DFT results

Q: What does DFT-r2SCAN give for Ti3W2Cu5 [P3m1] (at 10 GPa) (remark: doubtful)?
A: The unit-cell parameter c is 21.85 Å.

Task: estimate the PBE+D3(BJ) result for Mo1 S1 Se1 [P3m1] (+1.5% biaxial strain in the (0001) plane).
Answer: electron effective mass 0.59 m0

Q: What does DFT-r2SCAN give for EuZn2PAs [P3m1]?
A: The DOS near EF (about ±0.2 eV) is 0.472 states/eV per atom, the spin polarisation near the Fermi level is 97.51 % and the maximum local spin moment is 6.511 Bohr magnetons.

Task: estimate the DFT (LDA) result for a sheet of In3GaSe3S (+2.4% biaxial strain in its plane).
Answer: mean nearest-neighbour (NN) spacing 2.518 Å, vertical distance between the top and bottom atoms 5.094 Å, minimum first-shell coordination distance d_min of S 2.342 Å and longest S bond length in the first coordination shell 2.547 Å

Q: What does DFT-PBEsol give for PdAu [R-3m] (+3.6% biaxial strain in the (10-10) plane)?
A: The DOS near EF (about ±0.2 eV) is 0.651 states/eV per atom, the ⟨vF⟩ is 5.143 10⁵ m/s, the strain energy is 24.42 meV/atom and the average in-plane stress (tensile positive) is 6.905 GPa.

Q: What does DFT-PBE give for ordered AlP0.2As0.8 [R3m] (+2% biaxial strain in the (0001) plane)?
A: The strain energy is 8.628 meV/atom and the average in-plane stress (tensile positive) is 2.954 GPa.

Task: estimate the DFT-r2SCAN result for ordered Sn0.5Si0.5O2 [Cmmm].
Answer: longest Sn bond length in the first coordination shell 2.071 Å

Q: What does DFT-PBEsol give for Se1 Te1 [Imma]?
A: The calculated Eg is 0.00 eV.
As measured, Se0.5Te0.5 (alloy, P3121) has an optical gap of 0.75 eV (approximate, nominal composition, optical absorption).

Task: estimate the DFT-PBE result for KNO3 [R3m].
Answer: average volume per atom 16.6 Å³ per atom
In the lab, KNO3 (R3m) shows a volume of 15.92 Å³/atom (diffraction).

Q: What does PBE+D3(BJ) give for ordered WSe1.75Te0.25 [P3m1] (+3% biaxial strain in the (0001) plane, other dimensions held)?
A: The mean nearest-neighbour (NN) spacing is 2.574 Å, the minimum first-shell coordination distance d_min of Te is 2.720 Å and the longest Te bond length in the first coordination shell is 2.720 Å.

Task: estimate the DFT-PBEsol result for ordered Mg0.375Zn0.625O [P3m1] (+2% uniaxial strain along [1-100]).
Answer: electron effective mass 0.24 m0

Q: What does DFT-PBEsol give for La1 Rb1 S2 [R-3m] (+0.8% uniaxial strain along [0001])?
A: The static relative permittivity is 12.7.

Task: estimate the DFT (LDA) result for Hg1 In4 Mg1 S8 [F-43m].
Answer: electron effective mass 0.08 m0

Q: What does PBE+D3(BJ) give for CdI2-type HfSe2 (-0.8% uniaxial strain along [11-20])?
A: The strain energy is 0.581 meV/atom and the uniaxial stress (tension positive) is -0.930 GPa.

Task: estimate the DFT-PBEsol result for Ge1 O2 Pd1 [R-3m] (+2.4% biaxial strain in the (0001) plane).
Answer: calculated Eg 0.00 eV

Q: What does DFT-PBE give for Cu3 In1 O2 [Pmma] (at 4 GPa) (remark: doubtful: it relaxed to a cell whose proportions differ from the given one's by over 8%)?
A: The DOS near EF (about ±0.4 eV) is 0.158 states/eV per atom.

Task: estimate the MACE-MPA-0 (machine-learned potential) result for ordered Ta0.5Nb0.5Co3 [P4/mmm] (-1.6% biaxial strain in the (001) plane).
Answer: strain energy 6.792 meV/atom and average in-plane stress (tensile positive) -5.690 GPa

Q: What does DFT (LDA) give for ordered AlTe0.5Se0.5 [R3m] (remark: doubtful)?
A: The electron effective mass is 0.39 m0.

Q: What does DFT-r2SCAN give for Cu [Im-3m]?
A: The DOS near EF (about ±0.2 eV) is 0.293 states/eV per atom and the ⟨vF⟩ is 11.40 10⁵ m/s.

Task: estimate the DFT-PBEsol result for Al3 Co1 Ti2 [P4mm] (at 7.5 GPa).
Answer: average volume per atom 13.7 Å³ per atom

Task: estimate the PW91 result for D03 Fe3Ga [Fm-3m].
Answer: DOS near EF (about ±0.2 eV) 0.882 states/eV per atom, ⟨vF⟩ 2.466 10⁵ m/s, spin polarisation near the Fermi level -46.22 % and maximum local spin moment 2.383 Bohr magnetons
In experiments on Fe3Ga (Fm-3m), the ordered moment is 1.7 μB (for Fe).

Q: What does SevenNet-0 (machine-learned potential) give for rhombohedral perovskite KNbO3 (at 4 GPa)?
A: The min. optical phonon freq. at Γ (imag. as negative) is 166.4 1/cm.

Q: What does rigid-ion Morse (force field) give for O3 Si1 Zn1 [R3c]?
A: The min. optical phonon freq. at Γ (imag. as negative) is 169.2 1/cm.

Task: estimate the PET-OMat-S (machine-learned potential) result for ordered Sn0.1Si0.4Ge0.5 [Cm] (-0.75% uniaxial strain along [010]).
Answer: average volume per atom 23.2 Å³ per atom